YScIn2N4 [P-42m, tetragonal] / DFT (r2SCAN) (remark: without LO-TO splitting) / highest zone-center phonon frequency: 614 cm-1
GaAs [I4mm, tetragonal] / DFT (PBEsol) (remark: without LO-TO splitting) / highest zone-center phonon frequency: 226 cm-1; vs measured: GaAs (F-43m): highest zone-centre phonon = 267.5 cm⁻¹ (zone-centre TO phonon)
SrLaAuSTe2 [Cmcm, orthorhombic] / DFT (PBEsol) (remark: without LO-TO splitting) / highest zone-center phonon frequency: 240 cm-1
B7N4P3 [I-4m2, tetragonal] / PET-OMAD-S (machine-learned potential) (remark: without LO-TO splitting) / highest zone-center phonon frequency: 1047 cm-1
TiAuIn2 [P4/mmm, tetragonal] / DFT (r2SCAN) (remark: without LO-TO splitting) / highest zone-center phonon frequency: 225 cm-1
CaF2 [Pnma, orthorhombic] / DFT (PBEsol) (remark: without LO-TO splitting) / highest zone-center phonon frequency: 419 cm-1; vs measured: CaF2 (fluorite, Fm-3m): highest zone-centre phonon = 323 cm⁻¹ (single crystal, 300 K, Raman spectroscopy)
PdPtAgGa [I4/mmm, tetragonal], biaxial ε∥ = +1%, (001) plane / DFT (PBEsol) (remark: without LO-TO splitting) / highest zone-center phonon frequency: 226 cm-1
Mo2GaC [R3m, rhombohedral] / DFT (PBEsol) (remark: without LO-TO splitting) / highest zone-center phonon frequency: 664 cm-1